DFT results

According to r2SCAN, the triclinic CaAsP2 (010) surface (P-1, no. 2) has a vacuum work function of 3.19 eV.

At the PBEsol level, NaSm2Rh2 (Immm) shows a Hubbard-I promotion energy of an f electron into empty conduction states of 5.3 eV.

At the HSE06 level, Rb2MnSn3O8 (R3m) shows a formation energy of -1.70 eV per atom.

When Cs3BAs2 (monoclinic) is measured, the band gap is 1.8 eV (single crystal). According to HSE06, monoclinic Cs3BAs2 (C2/c, no. 15) has a calculated direct band gap of 2.39 eV and a calculated electronic band gap Eg with SOC included of 2.26 eV.

According to r2SCAN+rVV10, CaFeC (P4/nmm) (remark: the magnetic order is undecided) has a magnetization M of 0.00 Bohr magnetons per atom.

According to r2SCAN, trigonal Ti4MoCo (P3m1, no. 156) has a volumetric mass density of 6.24 g cm⁻³, an energy relative to competing phases of 80 meV/atom, a crystal binding energy relative to isolated atoms of 4.95 eV per atom and a DOS at the Fermi level of 0.93 per eV per atom.

According to r2SCAN, the gamma′-Fe3NiN (211) surface has a surface formation energy of 1.93 J m-2.

At the r2SCAN+DMFT at 600 K with a fixed double counting, paramagnetic level, Ti2GaN MAX phase shows a gap in the paramagnetic DMFT spectral function of 0.0 eV, a ratio of the DMFT effective mass to the band mass of 1.20, a coefficient of the T-linear electronic heat capacity per formula unit in DMFT of 4.7 mJ/(mol K²), a largest single-axis instantaneous local moment from dynamical mean-field theory of 1.53 μ_B and a DMFT long-time local moment along one axis in the paramagnetic state, maximum over sites of 0.10 μ_B.

At the a learned potential, Reuss's bound at 300 K, on a structure that the potential relaxed and DFT didn't level, orthorhombic Ir4ZnAl3 (Pmmm, no. 47) shows a KR (300 K, MLIP) of 234.8 GPa.

Experimentally, ScS (Fm-3m) has a volume of 17.23 Å³/atom (diffraction). At the PBEsol level, B1 scandium monosulfide shows an average volume per atom of 17.0 Å3/atom.

According to r2SCAN+rVV10, In2Te (Pnma) has an average volume per atom of 32.2 Å3/atom.

At the r2SCAN level, niobium tin carbide MAX phase (P6_3/mmc, no. 194) shows an α²F-weighted log-average phonon energy from r2SCAN of 22.7 meV, a clean-limit London penetration depth (r2SCAN) of 43 nm, an intrinsic coherence length ξ0 from r²SCAN of 566 nm, a superconducting gap variation over the Fermi surface (r2SCAN) of 55 % and a λep⟨(ħω)²⟩ with the r²SCAN functional of 534 meV².

According to r2SCAN, RhAl2 (Fd-3m) has a bulk elastic modulus of 142 GPa.

According to r2SCAN+rVV10, cubic ordered GaSb0.25As0.75 (P-43m, no. 215) has a magnetization M of 0.00 Bohr magnetons per atom.

At the r2SCAN+rVV10 level, the monoclinic CuGaTeS (221) surface (Cc, no. 9) shows a surface formation energy of 0.59 J m-2.

At the evGW0 level, orthorhombic La3AlO6 (Cmc2_1, no. 36) shows a calculated VBM–CBM gap of 7.34 eV.

At the HSE06 fit to orders, Monte Carlo level, monoclinic MnW(PO4)2 (P2_1/m, no. 11) (transition: Néel) shows a Néel temperature TN from a fit to HSE06 energies of magnetic orderings of 33 K.

According to r2SCAN, the tetragonal Nb4FeP (211) surface (I422, no. 97) has a surface formation energy of 2.40 J m-2.

According to r2SCAN, the rhombohedral Co2Sn3S3 (10-11) surface (R-3, no. 148) (no spin) has a vacuum work function of 4.62 eV.

At the r2SCAN level, C40 TaSi2 (P6422) shows a magnetization M of 0.00 Bohr magnetons per atom.

At the r2SCAN level, orthorhombic Ti10Ga3Sb3 (Fmm2, no. 42) shows a magnetization M of 0.00 Bohr magnetons per atom.

At the r2SCAN level, monoclinic Ba5Ru2O9(O2) (C2/c, no. 15) shows a volumetric mass density of 6.34 g cm⁻³, an energy relative to competing phases of -27 meV/atom and a crystal binding energy relative to isolated atoms of 5.27 eV per atom.

At the PBEsol level, orthorhombic Ti4Cr2Ge5 (Ibam, no. 72) shows an average volume per atom of 14.4 Å3/atom.

At the r2SCAN level, SrIr2O6 (P-31m) shows a formation energy of -1.40 eV per atom.

According to the RPA on the volume (on r2SCAN's orbitals), monoclinic Th3B2C3 (P2/m, no. 10) has a V_RPA of 15.96 Å3/atom.

According to HSE06, tetragonal TaVO4 (I4_1md, no. 109) has a formation energy of -2.91 eV per atom.

At the HSE06 level, hexagonal Ca2CuZn2P3 (P6_3/mmc, no. 194) shows a calculated direct band gap of 1.29 eV.

According to the RPA on formation and cohesion (on r2SCAN's orbitals), orthorhombic Zr3Te4 (Cmmm, no. 65) (remark: from hcp Zr) has a RPA energy of formation ΔEf of -0.92 eV per atom.

At the r2SCAN level, tetragonal CuPdS2 (P4_2/mmc, no. 131) shows a bulk elastic modulus of 95 GPa.

At the r2SCAN level, the orthorhombic Fe3Al2Si4 (011) surface (Cmcm, no. 63) (no spin) shows a surface formation energy of 2.02 J m-2.

At the r2SCAN level, the (102) surface of cotunnite-type CaH2 (Pnma) shows a surface formation energy of 0.59 J m-2.

According to r2SCAN+U, orthorhombic GdTiO3 (Pnma, no. 62) has a volumetric mass density of 7.09 g cm⁻³ and an energy relative to competing phases of -60 meV/atom.